{"compound": "Y₂Co₅Cu₂", "space_group": "R3̄m", "method": "r2SCAN", "enthalpy of formation [eV atom⁻¹]": -0.10}
{"compound": "CuFeO(OH)₂F", "space_group": "P1", "method": "r2SCAN+U+rVV10", "stabilisation energy of spiral magnetic order with respect to the lowest-energy collinear order [meV per magnetic atom]": 2.0, "spin-spiral rotation angle per unit length [° per nm]": 306, "canting angle from collinear alignment of the spin spiral's closest spins that rotate relative to each other [degrees]": 66}
{"compound": "PtSnS₂", "space_group": "C2/c", "method": "r2SCAN+rVV10", "enthalpy of formation [eV atom⁻¹]": -0.50}
{"compound": "SrAlO₂F", "space_group": "P4̄2₁m", "method": "r2SCAN", "enthalpy of formation [eV atom⁻¹]": -3.47}
{"compound": "TaNb₅WBi", "space_group": "Pmm2", "method": "r2SCAN", "average volume per atom [Å³/atom]": 18.5}
{"compound": "Ag₃ScO₃", "space_group": "P2₁/m", "method": "r2SCAN", "average volume per atom [Å³/atom]": 14.3}
{"compound": "ErMnSi", "space_group": "P4/nmm", "method": "r2SCAN", "crystallographic density Dx [g/cc]": 7.42, "electronic DOS g(EF) [per eV per atom]": 0.538}
{"compound": "Mg₂Ta₂O₅", "space_group": "R3̄", "method": "r2SCAN", "crystallographic density Dx [g/cc]": 8.11, "decomposition energy (negative if stable) [meV atom⁻¹]": 52, "cohesive energy [eV atom⁻¹]": 6.50, "electronic DOS g(EF) [per eV per atom]": 0.03}
{"compound": "CoBr2", "space_group": "P-3m1", "experimental value": "formation enthalpy = -0.7632 eV/atom (C6, 298 K)", "method": "r2SCAN+rVV10", "enthalpy of formation [eV atom⁻¹]": -0.63}
{"compound": "CoGa₂Se₃", "space_group": "P3̄m1", "method": "r2SCAN+rVV10", "highest magnetic moment on any atom [Bohr magnetons]": 1.97, "magnetic polarization J [T]": 0.06, "absolute spin polarisation at the Fermi level [%]": 2, "ferromagnetic stabilization energy relative to the lowest competing magnetic order [meV per magnetic atom]": -11}
{"compound": "CuZn₂AlTe₄", "space_group": "I4̄2m", "method": "r2SCAN", "net magnetization [μB/atom]": 0.00}
{"compound": "Ti₃O₅", "space_group": "C2/c", "method": "r2SCAN+U", "ferromagnetic stabilization energy relative to the lowest competing magnetic order [meV per magnetic atom]": -8.5}
{"compound": "Ge₂WSe₇", "space_group": "P1", "method": "r2SCAN+rVV10", "enthalpy of formation [eV atom⁻¹]": -0.34}
{"compound": "CoO", "space_group": "C2/m", "experimental value": "CoO (Fm-3m): bulk modulus = 183.3 GPa (298 K, adiabatic)", "method": "r2SCAN+U", "incompressibility [GPa]": 192}
{"compound": "TlSe-type InGaTe₂", "method": "r2SCAN+rVV10", "crystallographic density Dx [g/cc]": 6.12, "decomposition energy (negative if stable) [meV atom⁻¹]": 79, "cohesive energy [eV atom⁻¹]": 3.02, "electronic DOS g(EF) [per eV per atom]": 0.05}
{"compound": "ScFeAsTe", "space_group": "P3m1", "method": "r2SCAN", "highest magnetic moment on any atom [Bohr magnetons]": 3.09, "magnetic polarization J [T]": 0.00, "absolute spin polarisation at the Fermi level [%]": 0.00, "ferromagnetic stabilization energy relative to the lowest competing magnetic order [meV per magnetic atom]": -129}
{"compound": "MgHgTe₂", "space_group": "I4̄2d", "method": "r2SCAN+rVV10", "elastic shear modulus [GPa]": 13, "elastic modulus [GPa]": 35}
{"compound": "Be₃Sc₂Hf₃O₁₂", "space_group": "Ia3̄d", "method": "r2SCAN", "net magnetization [μB/atom]": 0.00}
{"compound": "Na₄MoSe₅", "space_group": "P1̄", "method": "r2SCAN", "average volume per atom [Å³/atom]": 27.8}
{"compound": "orthorhombic Ga₂Se₃", "space_group": "Imm2", "experimental value": "Ga2Se3 (Cc): volume = 24.56 Å³/atom (diffraction)", "method": "r2SCANh", "average volume per atom [Å³/atom]": 25.2}
{"compound": "Ni₃ZrO₅", "space_group": "P4/mmm", "method": "r2SCAN+U", "remark": "the magnetic order is undecided", "net magnetization [μB/atom]": 0.00}
{"compound": "Pt₂IrO₆", "space_group": "P3̄1m", "method": "r2SCAN+rVV10", "incompressibility [GPa]": 97}
{"compound": "MgAlNbWN4", "space_group": "Pmma", "method": "r2SCAN", "enthalpy of formation [eV atom⁻¹]": -1.24}
{"compound": "NiFeHfO5", "space_group": "Cc", "method": "r2SCAN+U", "average volume per atom [Å³/atom]": 11.1}
{"compound": "Rb₃Ba₇Ni₅Ir₅O₃₀", "space_group": "R3m", "method": "r2SCAN", "elastic shear modulus [GPa]": 54, "elastic modulus [GPa]": 139}
{"compound": "Mg₃ZnS₄", "space_group": "P4̄3m", "method": "HSE06", "calculated bandgap [eV]": 4.10}
{"compound": "post-aragonite BaCO₃", "method": "DD-r2SCANH with spin-orbit coupling", "Eg^dir − Eg (DD-r2SCANH) [eV]": 0.08}
{"compound": "Mg2Fe2Se5", "space_group": "C2/m", "method": "r2SCAN+rVV10", "enthalpy of formation [eV atom⁻¹]": -0.78}
{"compound": "Cu3VO6", "space_group": "Cmc21", "method": "r2SCAN+U", "average volume per atom [Å³/atom]": 12.5}
{"compound": "TiVN₂", "space_group": "P4/nmm", "method": "r2SCAN", "average volume per atom [Å³/atom]": 9.3}
{"compound": "Al₃C₂", "space_group": "P3̄m1", "method": "r2SCAN", "crystallographic density Dx [g/cc]": 2.92, "decomposition energy (negative if stable) [meV atom⁻¹]": 34, "cohesive energy [eV atom⁻¹]": 5.37, "electronic DOS g(EF) [per eV per atom]": 0.04}
{"compound": "YAlO₃", "space_group": "Imma", "method": "HSE06", "calculated minimum direct energy gap [eV]": 6.02}